Task: estimate the r2SCAN+rVV10 result for NbS4Tl3 (#217).
Answer: bulk modulus 28 GPa

Q: What does LDA against the same mixture relaxed again give for 211 MAX phase AlCZr2 (compare: mixture)?
A: The formation energy with respect to competing phases (LDA) is 26 meV atom⁻¹.

Task: estimate the DFT (r2SCAN) result for PtSc3Si3 (#62).
Answer: shear modulus G 82 GPa and E-modulus 202 GPa

Q: What does DFT (r2SCAN) give for a (301)-oriented TeZr2 surface (#62)?
A: The work function Φ is 3.83 eV.

Q: What does r2SCANh give for CaAl2Si2-type As2BaCd2 (#164)?
A: The calculated smallest direct band-gap energy Eg,dir is 1.13 eV, the calculated band gap including spin-orbit coupling is 1.03 eV, the density ρ is 6.16 g/cm³ and the energy relative to competing phases is -91 meV atom⁻¹.
As measured, it has a band gap of 0.4 eV (CaAl2Si2-type trigonal, ceramic, four-probe electrical resistivity versus temperature) and a band gap of 0.73 eV (powder, photoluminescence).

Q: What does r2SCAN+rVV10 give for Cd15Hg8PdS8Se16 (#1)?
A: The density ρ is 6.26 g/cm³, the energy relative to competing phases is 64 meV atom⁻¹, the E_coh per atom is 2.56 eV per atom and the N(EF) is 0.00 per eV per atom.

Task: estimate the DFT (r2SCAN) result for AuCu32Ga15Sc16 (#229) (NM calculation).
Answer: V/N 14.4 Å³/atom

Q: What does the study of doping limits (r2SCAN, against HSE06's band edges) give for Al2Se6Zn3 (#146)?
A: The n-type Fermi-level limit below EC is 0.70 eV, the lowest Fermi level attainable by p-type doping, referenced to the VBM is 0.67 eV and the larger of the n-type and p-type doping limits is 0.70 eV.